Calculated properties

At the GGA-PBE level, Mn3Fe2O5 (R-3m) shows a density of states within about 0.2 eV of the Fermi level of 0.648 states/eV per atom, a spin polarisation near the Fermi level of -6.15 % and a largest spin moment on one atom of 4.015 μB.

Measurements on unstrained C (Fd-3m) find a volume of 5.67 Å³/atom (diffraction). According to GGA-PBEsol, diamond (carbon) ((001)-plane biaxial strain: +1%) has a volume of 5.7 Å³ per atom.

According to GGA-PBEsol, Ba4Zr3SnO12 (P4/mmm) ((001)-plane biaxial strain: -1%) has a lowest optical phonon at the zone centre (negative if imaginary) of 61.47 cm⁻¹.

According to GGA-PBE, RuPtNi2Al8 (C2) (+3.38% shear, axes [010] and [100]) has a mean distance to the nearest neighbour of 2.522 Å, a shortest distance from Ru to its first shell of neighbours of 2.500 Å and a longest distance from Ru to its first shell of neighbours of 2.610 Å.

According to GGA-PBE, Ti2TaNi2PdGe3 (Amm2) ((001)-plane biaxial strain: -1.5%) (remark: doubtful: the average over energy may be far from the value at the Fermi level itself, and can even change the other way) has a density of states within about 0.2 eV of the Fermi level of 0.524 states/eV per atom.

At the RPBE level, Ag2Tl2AsCl (Pmn2_1) (uniaxial [001] strain of +2%) shows a calculated band gap of 0.00 eV.

According to GGA-PBE, Fe2GaO4 (Imma) ((001) plane strained biaxially by +2.4%, remaining dimensions unchanged) has a mean distance to the nearest neighbour of 1.990 Å, a shortest distance from O to its first shell of neighbours of 1.938 Å and a longest distance from O to its first shell of neighbours of 2.113 Å.

At the SevenNet-l3i5 (machine-learned potential) level, RbLaHf2O6 (P4/mmm) (remark: without LO-TO splitting) shows a highest zone-center phonon of 742 cm⁻¹.

According to GGA-PBE, 4H-gold (P6_3/mmc) has a lowest optical phonon at the zone centre (negative if imaginary) of 24.04 cm⁻¹.

According to r²SCAN, VTi3Si4 (Pmmm) ((001)-plane biaxial strain: +1%) has a density of states within about 0.2 eV of the Fermi level of 0.597 states/eV per atom, an energy relative to the unstrained cell of 1.557 meV/atom and a mean in-plane stress, positive in tension of 1.695 GPa.

When unstrained Ta2C (P-3m1) is measured, the volume is 13.77 Å³/atom (293 K, diffraction). According to PET-MAD-S 1.6 (machine-learned potential), alpha-ditantalum carbide (P-3m1) ((0001)-plane biaxial strain: +1.2%) has a volume of 14.0 Å³ per atom.

At the r²SCAN+rVV10 level, Pt3NiGeSi3 (Pm) (remark: doubtful: it includes the strain energy of another functional's geometry) shows a formation energy of -0.59 eV per atom.

At the GGA-PBEsol level, Cu4GaVO8 (I-4m2) shows a density of states within about 0.4 eV of the Fermi level of 0.368 states/eV per atom, a spin polarisation near the Fermi level of -16.07 % and a largest spin moment on one atom of 0.425 μB.

At the GGA-PBEsol level, Hf6AlSiC4 (P-6m2) shows a density of 11.13 g/cm³, a mean distance to the nearest neighbour of 2.352 Å, a lattice constant a of 3.262 Å, a lattice constant c of 19.00 Å and a mean distance from the Hf site to its first shell of neighbours of 2.275 Å.

According to DFT-LDA, RuCuAl2 (P4/mmm) (remark: without LO-TO splitting) has a highest zone-center phonon of 420 cm⁻¹.

According to PBE+U, K3VSi2O7 (Cmcm) has a largest spin moment on one atom of 1.880 μB.